Simulation summary

Calculations on Hg2Zn3Se4Te (space group R3m, No. 160) (at 6 GPa) with BEEF-vdW yield an atomic volume of 25.4 A^3/atom.
With vdW-DF-cx, we obtain for hexagonal Sc3In an atomic volume of 22.4 A^3/atom. When it is measured, the volume is 23.13 Å³/atom (diffraction).